Calculated properties

ordered SbTeSe0.75S0.25 (P1, No. 1), -3% uniaxial strain along [010]; DFT (PBEsol); lattice constant b 7.362 Å; density 6.206 g/cm³; mean distance to the nearest neighbour 2.671 Å; mean transverse strain 0.401 %
C6H8N2O2 (P21/c, No. 14); r2SCAN+D3(BJ); lattice constant b 8.885 Å; lattice constant c 8.806 Å; density 1.531 g/cm³; mean distance to the nearest neighbour 1.163 Å; β of the conventional cell 101.8 °; shortest distance from C to its first shell of neighbours 1.082 Å; vs experiment: a = 3.997, b = 8.918, c = 8.925 Å (single crystal, 173 K, single-crystal X-ray diffraction, on the paper's own axes)
CH4N2S (P21/c), at 8 GPa; HSE06+D3; lattice constant b 6.329 Å; density 1.775 g/cm³; mean distance to the nearest neighbour 1.136 Å; shortest distance from S to its first shell of neighbours 1.604 Å; longest distance from S to its first shell of neighbours 1.604 Å; change in volume -25.09 %; vs experiment: CH4N2S (P21/c): a = 4.237, b = 7.145, c = 13.009 Å (300 K, synchrotron X-ray powder diffraction, on the paper's own axes); CH4N2S (P21/c) at ambient pressure: density 1305 kg/m³, or 1.305 g/cm³ (293 K)
C28H18N2O2 (P21/c, No. 14); r2SCAN+D3(BJ) (remark: doubtful: two programs disagree under rVV10); lattice constant b 6.823 Å; vs experiment: a = 21.28, b = 7.011, c = 6.54 Å (single crystal, 271 K, single-crystal X-ray diffraction, on the paper's own axes)
C28H26N4S4 (P-1, No. 2); r2SCAN+D3(BJ) (remark: doubtful: two programs disagree under rVV10); lattice constant b 7.182 Å; vs experiment: a = 5.27, b = 7.28, c = 18.461 Å (single crystal, 133 K, single-crystal X-ray diffraction, on the paper's own axes)
C6H14O5 (C2, No. 5); r2SCAN+D3(BJ); lattice constant b 7.243 Å; density 1.467 g/cm³; mean distance to the nearest neighbour 1.047 Å; β of the conventional cell 102.4 °; shortest distance from H to its first shell of neighbours 0.986 Å; longest distance from H to its first shell of neighbours 1.100 Å; vs experiment: a = 10.675, b = 7.35, c = 5.197 Å (on the paper's own axes)
AlNbF8 (Amm2, No. 38); HSE06+D3 (remark: doubtful: two programs disagree under rev-vdW-DF2); lattice constant b 7.339 Å; lattice constant c 6.694 Å; mean distance from the Al site to its 6 nearest neighbours 2.229 Å
C2H8FN4O4P (Cc, No. 9); r2SCAN+D3(BJ) (remark: doubtful: two programs disagree under rVV10); lattice constant b 6.914 Å; vs experiment: a = 6.657, b = 6.995, c = 16.288 Å (single crystal, 119.8 K, single-crystal X-ray diffraction, on the paper's own axes)
C6H9N3Se2 (P21, No. 4); rVV10 (remark: doubtful); lattice constant b 7.714 Å
N (C2/m, No. 12); HSE06+D3; lattice constant b 4.997 Å; lattice constant c 3.657 Å; density 1.091 g/cm³; mean distance to the nearest neighbour 1.102 Å; β of the conventional cell 127.9 °; shortest distance from N to its first shell of neighbours 1.102 Å; vs experiment: N2 (solid, Pa-3): density 1035 kg/m³ (solid at low temperature)